Calculated properties

FeB-type GeZr, (001) in-plane biaxial strain of -1.5%
functional: PBEsol
atomic volume: 17.9 Å³ per atom

ZrWV2C4 in C2/m
functional: HSE06
atomic volume: 10.1 Å³ per atom

tetragonal CGa2Ti6 in P4/mmm
functional: BEEF-vdW
atomic volume: 15.3 Å³ per atom

orthorhombic CuSn2Te3 in Immm
functional: PET-OMAD-S (machine-learned potential)
atomic volume: 26.4 Å³ per atom

NaHg in Cmcm, at 3 GPa
functional: PBEsol
atomic volume: 21.8 Å³ per atom
measured: NaHg (Cmcm) at ambient pressure: volume = 25.26 Å³/atom (diffraction)

hexagonal NaO2Ta in P6_3/mmc
functional: MACE-MPA-0 (machine-learned potential)
atomic volume: 11.0 Å³ per atom

PbCuSeF in P4/nmm
functional: r2SCAN
atomic volume: 18.4 Å³ per atom

tetragonal Be4Te5Zn in I-4m2
functional: GFN1-xTB (tight binding)
atomic volume: 22.8 Å³ per atom